Formula & Symmetry & Case & Functional & Atomic volume [A^3/atom] & experiment \\
\hline
IrCs4O4 & C2/m & - & r²SCAN+rVV10 & 23.9 & - \\
Ir24O47 & Amm2 & spin-paired calculation & r2SCAN meta-GGA & 10.7 & - \\
AlMo2Nb2C3 & P6_3mc & - & r2SCAN meta-GGA & 12.6 & - \\
Bi4O4Te3 & Amm2 & - & r2SCAN meta-GGA & 22.2 & - \\
Rh2Y3Si3 & Cmcm & - & r2SCAN meta-GGA & 19.1 & - \\
SrIrAl4Si2 & P4/mmm & - & r2SCAN meta-GGA & 18.5 & - \\
cubic perovskite TiLaO3 & - & - & r2SCAN meta-GGA & 12.2 & volume 12.05 Å³/atom (diffraction) \\
Ru3Nb2Mg & P-3m1 & - & r2SCAN meta-GGA & 15.3 & - \\
3R-GaAgO2 & - & - & r2SCAN meta-GGA & 12.0 & GaAgO2 (Pna21): volume 13.59 Å³/atom (293 K, diffraction) \\
Al3Pu2Ge & R-3m & - & r2SCAN meta-GGA & 19.8 & - \\
Be7Cd24BiSe32 & P-43m & - & DFT (PBEsol) & 25.5 & - \\
CrTiO4 & Cmmm & - & r²SCAN+U & 10.1 & - \\
AuSb & P6_3/mmc & - & r²SCAN+rVV10 & 23.4 & - \\
Cd2CaP2 & P-3m1 & - & r²SCAN+rVV10 & 22.1 & volume 22.28 Å³/atom (diffraction) \\
Ta3Mg5N8 & R-3m & - & r²SCAN+rVV10 & 10.3 & - \\
Al8Mg16Ag7LiTe32 & I-42m & - & HSEsol & 31.4 & - \\